Calculated properties

KFe2S6 in Fd-3m, in the unit cell of KOs2S6 by PBE -> calculated band gap 0.00 eV
titanium(III) nitride in Fm-3m, in the unit cell of ZrN by TPSS -> calculated band gap 0.00 eV [experimental value: unstrained TiN (rock-salt (B1), Fm-3m): band gap 0 eV (a metal, no gap)]
wurtzite indium mononitride by HSEsol -> calculated band gap 0.65 eV [experimental value: band gap 0.7 eV (photoluminescence)]
ZnInAlO4 in Imma by PBEsol+D3(BJ) -> calculated band gap 2.19 eV
HfZr3O8 in P-4m2 by r²SCAN+rVV10 -> calculated band gap 4.67 eV
Sn3Ge2C in P3m1, under biaxial strain of -3.6% in the (0001) plane by optB88-vdW -> calculated band gap 0.00 eV
Cd2InGa3O8 in R-3m, under biaxial strain of -1.2% in the (0001) plane by HSE06@PBE -> calculated band gap 2.89 eV
zinc-blende indium monophosphide by PBE+D3(BJ) -> calculated band gap 0.63 eV [experimental value: band gap 1.35 eV (sphalerite, at Γ)]
lanthanum orthoniobate in P-4m2, in the unit cell of YNbO4 by HSE06+D3(BJ) -> calculated band gap 2.52 eV [experimental value: LaNbO4 (C2/c): optical gap 4.35 eV (from a fit that allows for excitons, at an unstated temperature, by diffuse reflectance, on a powder)]
Mo2S3Se, sheet, -1% biaxial strain in its plane by MS2 -> calculated band gap 1.82 eV
AlCl3 in C2/m by HSE06@PBE -> calculated band gap 6.60 eV
α-cristobalite GeO2 in P41212, -0.8% biaxial strain in the (110) plane by GLLB-SC -> calculated band gap 6.32 eV [experimental value: unstrained GeO2 (rutile, P42/mnm): band gap 4.68 eV]
HfTi3O8 in C2/m, +2.25% shear strain between [100] and [010] by LDA -> calculated band gap 1.93 eV
SnO in Pmn21 by HSE06@PBE -> calculated band gap 2.16 eV [experimental value: SnO (P4/nmm): band gap 0.7 eV (indirect, approximate)]
La2SbF2Cl in P4mm by HSE06 -> calculated band gap 0.69 eV
ordered Ge0.5Si0.5O2 in P21 by HSE06@PBE -> calculated band gap 6.09 eV
sillimanite (Al2SiO5) in Pnma by rSCAN -> calculated band gap 5.93 eV [experimental value: band gap 9.1 eV (single crystal, XPS valence edge plus core-level electron energy loss onset)]
SrAs2O6 in P-31m by HSE06@PBE -> calculated band gap 4.96 eV
CrB-type VB in Cmcm, +0.75% biaxial strain in the (001) plane by SCAN -> calculated band gap 0.00 eV [experimental value: unstrained VB (Cmcm): band gap 0 eV (metallic, no gap)]
Zr2PbO3 in P-6m2, at 3 gigapascals by PBE -> calculated band gap 0.00 eV
MnFe2Pd4Pt5 in Pmm2, +1% [010] uniaxial strain by PBEsol -> calculated band gap 0.00 eV
Li2Ba2Cd3Sn3 in Cm by PBE -> calculated band gap 0.00 eV
MgZn2S2Se in P3m1 by HSE06@PBE -> calculated band gap 2.86 eV
rock-salt lead monotelluride, under biaxial strain of -1% in the (001) plane by PBE -> calculated band gap 0.76 eV [experimental value: unstrained PbTe (cubic, Fm-3m): band gap 0.31 eV (298 K)]
HfSSe in P3m1 by HSE06@PBE -> calculated band gap 1.35 eV
rock-salt magnesium monosulfide in Fm-3m by GW (G₀W₀@PBE) -> calculated band gap 4.27 eV
GeSi5 in C2/m, +2% [010] uniaxial strain by HSE06 -> calculated band gap 0.96 eV
HfSiO4 in Cmmm by HSE06 -> calculated band gap 3.41 eV [experimental value: HfSiO4 (amorphous): band gap 6.0 eV]
ordered Ge1.5Si1.5N4 in Pm by PBEsol -> calculated band gap 3.26 eV
SnSi6C7 in R3m by LDA -> calculated band gap 0.63 eV
BaPbZr2O6 in P4/mmm, under biaxial strain of +0.5% in the (001) plane by revPBE -> calculated band gap 3.28 eV
ZrPtS4 in P2/m by GW (G₀W₀@PBE) -> calculated band gap 1.25 eV